First-principles data

BN (space group P-6m2), at 1.5 GPa / optB86b-vdW / calculated E_g^dir: 4.355 eV [experimental value: BN (hexagonal layered, P63/mmc): smallest direct gap 6.36 eV (film, 300 K, photocurrent excitation spectroscopy)]
YAlHfN2 (space group C2/m) / rVV10 / bulk modulus K: 136 GPa
In2S3 (space group R-3m) / rVV10 (remark: doubtful: it relaxed to a cell whose proportions differ from the given one's by over 8%) / lowest zone-centre optic mode frequency (negative when imaginary): -94.25 cm-1
Hg5Cu (space group P4/mmm) / r2SCAN / E_f: 0.11 eV atom⁻¹